Simulation summary

[r2SCAN] Mg2 Pd3 Pt1 (space group Cmmm), neutral interstitial boron, 36-atom simulation cell, with respect to the elemental phases: defect formation energy = 0.7 eV
[optPBE-vdW] Se8 Sn1 Ti2 Zr1 (space group P2/m), sheet, number of layers: 1: cleavage energy = 0.3 J/m2
[WC] zinc-blende SiGe (space group F-43m), Rh substituting for Si, 1 in 16: calculated widest gap near the Fermi level = 0.323 eV, calculated gap between filled and empty levels = 0.000 eV; vs measured: Si0.5Ge0.5 (alloy, amorphous): optical gap = 1.43 eV (film, hydrogenated a-Si,Ge:H, about 50 at.% Ge, magnetron sputtered, Tauc plot)
[r2SCAN] Zr2TaSiC4 (space group P3m1), (11-20) surface, 8.5 Å film: mean distance to the nearest neighbour = 2.006 Å, distance between the film's outermost nuclei = 7.199 Å, shortest distance between two atoms = 1.809 Å
[mBEEF] Al1 Au2 Sr2 (space group C2/m), neutral aluminum vacancy defect, simulation box of 30 atoms: density of states within about 0.4 eV of the Fermi level = 0.599 states/eV per atom
[PBEsol] BaIrGe (space group P213): volume = 25 Å³/atom
[BEEF-vdW] C1 Cr1 N3 Ti3 (space group R3m), neutral nitrogen-on-carbon antisite defect, simulation box of 32 atoms: density of states within about 0.4 eV of the Fermi level = 0.364 states/eV per atom, spin polarisation near the Fermi level = -7.68 %, net spin moment of the cell = 8.635 μB, largest spin moment on one atom = 2.273 μB
[BEEF-vdW] ordered Ta0.5Nb0.5Mo (space group Cmm2), (010) slab, thickness t = 4.6 Å (remark: doubtful: it includes the strain energy of another functional's geometry): surface energy = 2.7 J/m2
[PBEsol] Hf1 N3 Ti2 (space group P4/nmm), neutral titanium-on-hafnium antisite defect, 48-atom simulation cell, with respect to the elemental phases: defect formation energy = -0.2 eV
[LDA] Cu4 In2 Mg1 Ti1 (space group P4/mmm), platinum at the copper position, site fraction 1/16 (remark: doubtful: it includes the strain energy of another functional's geometry): substitution energy = -1.3 eV
[r²SCAN+rVV10] B2 NiMn (space group Pm-3m): density of states within about 0.4 eV of the Fermi level = 0.491 states/eV per atom, spin polarisation near the Fermi level = -36.90 %, largest spin moment on one atom = 3.853 μB
[MACE-MPA-0 (machine-learned potential)] BaSrCuSi2O7 (space group P21): shear modulus (Hill average) = 37.28 GPa, Young's modulus (Hill average) = 97.03 GPa, highest zone-centre vibration of the computed cell = 937.6 cm⁻¹, energy of mixing from Ba2CuSi2O7 and Sr2CuSi2O7 in the P-421m structure = -1.024 meV/atom, Poisson's ratio (Hill average) = 0.301, longitudinal speed of sound in a polycrystal = 5.595 km/s
[HSE03] Al7 Ca1 Ni5 (space group Imm2), neutral nickel vacancy defect (next to 6 Al and 4 Ni), simulation box of 26 atoms: density of states within about 0.4 eV of the Fermi level = 0.370 states/eV per atom
[r2SCAN] Mg2 O3 Zn1 (space group P42/mmc), aluminum at the zinc position, site fraction 1/8 (remark: doubtful): substitution energy = -2.7 eV
[PBEsol] ordered Ga0.4Al0.6As0.6Sb0.4 (space group Imm2): volume = 25 Å³/atom
[PBEsol] Co2 Cu2 Ni3 (space group P-1): net moment = 0.7 μB/atom
[r2SCAN] Ag1 Ga1 Zn1 (space group P3m1), aluminum at the gallium position, site fraction 1/9: substitution energy = -0.1 eV
[BLYP] Al3 Cu1 Ru1 (space group I4mm), (110) slab, thickness t = 4.4 Å (remark: doubtful: it includes the strain energy of another functional's geometry): surface energy = 0.7 J/m2
[MS-PBEl] Sc3SiSe2 (space group Immm), (100) surface, 7.6 Å film: work function = 3.4 eV
[r²SCAN+rVV10] Pb3 Se3 Sn1 Te1 (space group P4mm): calculated gap between filled and empty levels = 0.033 eV
[r2SCAN] Ge1 V1 Zr1 (space group I4/mmm), (001) slab, thickness t = 14.4 Å: mean distance to the nearest neighbour = 2.648 Å, distance between the film's outermost nuclei = 11.87 Å, shortest distance between two atoms = 2.618 Å
[PBEsol+DMFT] NaPt3O4 (space group Pm-3n), Pd substituting for Pt, 1 in 12: largest lasting moment of a d shell in the paramagnet = 0.073 μB, largest instantaneous moment of a d shell = 0.938 μB
[HSE06] monoclinic NiWO4 (remark: not the ground state): calculated widest gap near the Fermi level = 3.188 eV, calculated gap between filled and empty levels = 3.188 eV, largest spin moment on one atom = 1.714 μB; vs measured: band gap = 2.97 eV (wolframite), ordered moment = 2.25 μB (for Ni, by neutron diffraction, on a single crystal)
[HISS] Cs2 F6 Ga1 Rb1 (space group Fm-3m): calculated band gap = 9.5 eV